Mg2SnPbS2Se2 [Cm]
functional: r2SCAN
electron effective mass: 0.31 m0

ordered Mg$_{0.25}$Cd$_{0.25}$Hg$_{0.25}$Zn$_{0.25}$Se [Pm]
functional: HLE16
theoretical smallest valence-to-conduction band gap at the same k-point: 1.753 eV

ordered In$_{0.2}$Ga$_{0.4}$Al$_{0.4}$N [R3m]
functional: HSE06
volume per atom: 11.8 Å^3/atom

Nb$_{2}$ScK$_{3}$O$_{8}$ [P$\bar{3}$m1]
functional: r2SCAN
lowest optical phonon frequency at Γ (imaginary shown as negative): 19.98 cm⁻¹
average ε$_{∞}$: 3.250
directionally averaged long-wavelength refractive index: 1.803
birefringence (n$_{e}$ − n$_{o}$): 0.025

Al$_{2}$ZnCoY [I4mm]
functional: LDA
volume per atom: 16.4 Å^3/atom

SnNbZr [I4/mmm], biaxially strained by +1% in the (110) plane
functional: r²SCAN+D3(BJ)-ATM
theoretical electronic band gap: 0.00 eV

Mn$_{2}$LaSi$_{2}$ [I4/mmm]
functional: HSE06
average DOS within approximately ±0.2 eV of the Fermi level: 0.262 states/eV per atom
DOS spin polarization near E$_{F}$: -35.04 %
maximum atom-resolved spin moment: 4.217 μB
experimental value: ordered moment = 2.74 μB (for Mn, 4.2 K, neutron powder diffraction)

indium orthophosphate [Cmmm], +1.8% shear, axes [010] and [100]
functional: SevenNet-l3i5 (machine-learned potential)
strain energy per atom: 0.463 meV per atom
shear component of the stress tensor: 0.806 GPa

La$_{2}$Al [C2/c]
functional: HISS+SOC
average DOS within approximately ±0.2 eV of the Fermi level: 0.844 states/eV per atom

NiRuBaAs$_{2}$ [I$\bar{4}$m2]
functional: HSE06
elastic constant C$_{33}$: 110.2 GPa
elastic constant C$_{44}$: 46.25 GPa
isotropic Poisson ratio (VRH): 0.255
polycrystalline longitudinal sound velocity: 4.552 km/s
polycrystalline transverse sound velocity: 2.611 km/s
Debye temperature from elastic wave velocities: 316.9 K

Ru3Al2Si [P4/mmm]
functional: r2SCAN
mass density: 8.268 g/cm^3
average nearest-neighbor distance: 2.533 angstrom
unit cell dimension a: 2.949 angstrom
unit-cell edge length c: 8.897 angstrom
first-shell ⟨d⟩ at the Ru site: 2.686 angstrom

A15 Mo3Sn [Pm-3n]
functional: LDA
ΔE$_{f}$: -0.01 eV atom⁻¹